Computed values

compound & symmetry & case & method & remark & result & experiment \\
\hline
LaCuO3 & R-3c & -0.5% biaxial strain in the (10-10) plane & hybrid DFT (HSE06) & - & E$_{strained}$ − E$_{unstrained}$ -35.41 meV per atom; direction-averaged in-plane stress σ$_{ip}$ (positive for tension) -4.030 GPa & - \\
cubic AlHfSr$_2$O$_6$ & Fm$\bar{3}$m & - & HSE12+SOC & - & volume 12.3 Å³/atom & - \\
Zr2N2Te & P63/mmc & - & hybrid DFT (HSE06) & - & lowest zone-center optical phonon frequency (negative if imaginary) 69.41 cm⁻¹ & - \\
trigonal Zr$_3$C$_2$N & P$\bar{3}$m1 & - & RPA@r2SCAN & doubtful: it includes the strain energy of another functional's geometry & formation energy -1.34 eV/atom & - \\
tetragonal ZnNa$_2$SiS$_4$ & I$\bar{4}$ & - & optB88-vdW & - & formation energy -1.12 eV/atom & - \\
tetragonal Na$_2$KAsO$_4$ & I$\bar{4}$2m & - & PET-OMAD-S (machine-learned potential) & - & isotropic shear modulus μ (Hill approximation) 16.33 GPa; Hill Young's modulus E$_H$ 43.28 GPa; elastic stiffness coefficient c$_{11}$ 96.46 GPa; elastic stiffness coefficient c$_{12}$ 21.23 GPa; elastic stiffness coefficient c$_{13}$ 32.56 GPa; elastic stiffness coefficient c$_{33}$ 39.05 GPa & - \\
In2YCsCl6 & R3, #146 & - & vdW-DF-cx & doubtful: it relaxed to a cell whose proportions differ from the given one's by over 8% & volume 33.9 Å³/atom & - \\
tetragonal InZn$_2$MgCa & I$\bar{4}$m2 & - & HSE03 & - & lowest zone-center optical phonon frequency (negative if imaginary) 89.77 cm⁻¹ & - \\
trigonal Mo$_4$TiTa & P$\bar{3}$m1 & - & rSCAN & doubtful: it includes the strain energy of another functional's geometry & formation energy -0.11 eV/atom & - \\
tetragonal Al$_2$TeSe$_4$ & I4/m & - & DFT (LDA) & - & formation energy -0.61 eV/atom & - \\
orthorhombic Zn$_2$HgCdTe$_4$ & Amm2 & - & Stillinger-Weber (force field) & - & volume 31.0 Å³/atom & - \\
hexagonal close-packed Ti & - & - & DFT (r2SCAN) & - & DOS near E$_F$ (about ±0.4 eV) 1.138 states/eV per atom; direction-averaged Drude plasma frequency 3.914 eV; free-carrier plasma energy in the ab plane 3.858 eV; intraband plasma frequency ω$_p$ (E ∥ c) 4.022 eV; direction-averaged ρλ 12.03 10⁻¹⁶ Ω m²; in-plane ρλ product 13.01 10⁻¹⁶ Ω m² & plasma energy = 2.52 eV (Drude fit by eye to infrared optical constants) \\
trigonal KSbS$_2$ & P$\bar{3}$m1 & - & PET-OMAD-S+D3(BJ) (machine-learned potential) & - & lowest zone-center optical phonon frequency (negative if imaginary) 60.87 cm⁻¹ & - \\
rhombohedral TiBaS$_3$ & R$\bar{3}$c & - & r2SCAN+D3(BJ)-ATM & doubtful: the gap is so narrow that the bands may be inverted & orientationally averaged effective hole mass (harmonic average) 1.088 mₑ & - \\
TaTi3 & I4/mmm & - & HISS & - & calculated energy band gap 0.00 eV & TaTi3 (phase not stated): band gap = 0 eV (a metal, no gap) \\
tetragonal InAu$_2$Ta$_2$ & I4/mmm & - & DFT (PBEsol) & without LO-TO splitting & ω$_{max}$(Γ) 156 cm⁻¹ & - \\